Calculated properties

* Hg₃CdSe₂Te₂ (space group R3m): DFT-HSE06 volume per atom 32 Å³/atom
* Pb₃ZnSTeSe₂ (space group Amm2): DFT-HSE06 volume per atom 30 Å³/atom
* Cs₂CdZnP₂ (space group P6̄m2): DFT-HSE06 volume per atom 31 Å³/atom
* MgNiPdAl (space group I4/mmm): DFT-r2SCAN volume per atom 14 Å³/atom
* CaAuSb (space group P6₃mc): BEEF-vdW volume per atom 26 Å³/atom; vs observed: CaAuSb (P63/mmc): volume = 23.85 Å³/atom (diffraction)
* half-Heusler TiPdGe, ε_biax = -0.75% in the (110) plane: vdW-DF-C09 volume per atom 17 Å³/atom; vs observed: unstrained TiPdGe (P-62m): volume = 15.52 Å³/atom (293 K, diffraction)
* RhPdCuAl (space group F4̄3m), P = 6 GPa: DFT-PBEsol volume per atom 13 Å³/atom
* NaLiMgSe₂ (space group I4̄m2): DFT (LDA) volume per atom 22 Å³/atom